Simulation summary

Within DFT (PBE), AlBN₂ (space group P4̄m2) (biaxial ε∥ = -1%, (110) plane) is found to have a mean atomic volume of 8.1 Å³ per atom.
Within r2SCAN+D3(BJ), PbGeCS (space group P3m1) (remark: doubtful) is found to have a DOS within ~0.2 eV of EF of 0.067 states/eV per atom.
A sheet of PbS was studied in vdW-DF2, where its conduction band minimum below the vacuum level equals 2.96 eV.
Li2TaNbO6 (space group R3) (+2.25% shear strain between [11-20] and [0001]) was studied in DFT-LDA, where its CBM effective mass equals 1.05 m_e.
trigonal Te was studied in DFT (PBE), where its calculated Eg^dir equals 0.177 eV. In experiments on Te (P3121), the band gap is 0.33 eV.
LuGaO3 (space group R3c) was studied in DFT-LDA, where its CBM effective mass equals 0.38 m_e.
Within TPSS, PdCo₃ (space group Cmmm) (remark: doubtful: the average over energy may be far from the value at the Fermi level itself, and can even change the other way) is found to have a DOS within ~0.2 eV of EF of 1.181 states/eV per atom.
Ba₂CaWO₆ (space group I4/m) (biaxial ε∥ = +1.2%, (110) plane) was studied in DFT (PBEsol), where its mean atomic volume equals 14.8 Å³ per atom. As measured, unstrained Ba2CaWO6 (I4/m) has a volume of 14.81 Å³/atom (diffraction).
cubic LaAlO₃ (space group Pm3̄m) (biaxial ε∥ = +1.5%, (110) plane) was studied in DFT (PBEsol), where its mean atomic volume equals 11.0 Å³ per atom. In experiments on unstrained LaAlO3 (Pm-3m), the volume is 11.08 Å³/atom (diffraction).
Within BLYP, PtPdNi₂ (space group C2/m) (uniaxial ε_[100] = +2%, ε⊥ = 0) is found to have a DOS within ~0.2 eV of EF of 1.633 states/eV per atom, an average vF of 2.326 10⁵ m/s, a spin polarisation of the electronic states near the Fermi level of -75.58 %, a maximum local spin moment of 0.831 Bohr magnetons, a strain energy Es of 4.697 meV per atom and a uniaxial normal stress (compression negative) of 4.728 GPa.
Within PET-OMat-S (machine-learned potential), InGaAsSb (space group P3m1) is found to have a lowest zone-center optical phonon frequency (negative if imaginary) of 39.34 cm-1.
Within HSE06@PBE, ordered Si₀.₅Ge₀.₅ (space group I2₁2₁2₁) is found to have a calculated band gap of 0.96 eV. When Si0.5Ge0.5 (alloy, amorphous) is measured, the optical gap is 1.45 eV (film, hydrogenated a-Si,Ge:H, about 50 at.% Ge, glow discharge, Tauc plot).
GdCo₂SnGe (space group I4mm) was studied in PET-OMat-S (machine-learned potential), where its polycrystalline shear modulus in the Voigt-Reuss-Hill approximation equals 49.41 GPa, its Hill-averaged Young's modulus equals 126.6 GPa, its single-crystal elastic constant C11 equals 147.8 GPa, its single-crystal elastic constant C12 equals 61.71 GPa, its single-crystal elastic constant C13 equals 75.97 GPa and its single-crystal elastic constant C33 equals 147.1 GPa.
Co2VSi (space group Fm-3m) was studied in PET-OMat-S (machine-learned potential), where its single-crystal elastic constant C11 equals 218.0 GPa, its single-crystal elastic constant C12 equals 228.5 GPa and its single-crystal elastic constant C44 equals 120.9 GPa.
Within DFT (PBEsol), ordered In₀.₂Ga₀.₆Al₀.₂P (space group R3m) (biaxial ε∥ = +1.5%, (0001) plane) is found to have a lowest zone-center optical phonon frequency (negative if imaginary) of 47.31 cm-1.
Within GFN1-xTB (tight binding), zinc-blende Sn₀.₅Ge₀.₅ (remark: without LO-TO splitting) is found to have an ω_max(Γ) of 229 cm-1.
Within DFT (PBEsol), WSiC₂ (space group P6₃mc) is found to have a lattice parameter a of 3.083 angstrom, a lattice parameter c of 11.21 angstrom, a density ρ of 8.486 g/cm^3 and an average nearest-neighbor distance of 1.932 angstrom.
Within r2SCAN+D3(BJ), matlockite-type BiOBr (uniaxial ε_[100] = +1.5%, ε⊥ = 0) is found to have a lowest zone-center optical phonon frequency (negative if imaginary) of 52.07 cm-1.
InGaAlP₃ (space group Imm2) (biaxial ε∥ = +1.5%, (001) plane) was studied in DFT (PBE), where its hole effective mass (harmonic mean over directions) equals 0.231 m_e, its strain energy Es equals 3.377 meV per atom and its average in-plane stress (σxx + σyy)/2 (tensile > 0) equals 1.609 GPa.
Ge₂Si (space group I4̄m2) (biaxial ε∥ = -1%, (001) plane) was studied in HSE06@PBE, where its calculated band gap equals 0.95 eV.
Within GLLB-SC, a sheet of SnSe (-1% biaxial strain in its plane) (remark: doubtful: the k-points may have missed a band edge, or a crossing of bands) is found to have a calculated band gap of 1.34 eV.
Within PBE0, InN (space group P6̄m2) (initial space group P6̄m2) is found to have a calculated band gap of 0.35 eV. As measured, InN (P63mc) has a band gap of 0.7 eV (300 K, direct).
HfTaNb4N6 (space group Pm) (-2.4% uniaxial strain along [010]) was studied in r2SCAN meta-GGA, where its DOS within ~0.4 eV of EF equals 0.273 states/eV per atom, its strain energy Es equals 10.85 meV per atom and its uniaxial normal stress (compression negative) equals -13.33 GPa.
Within DFT (PBEsol), zinc-blende ZnS (space group F4̄3m) (remark: without LO-TO splitting) is found to have an ω_max(Γ) of 280 cm-1. Experimentally, it has a highest zone-centre phonon of 278 cm⁻¹ (at 16 K, by Raman scattering).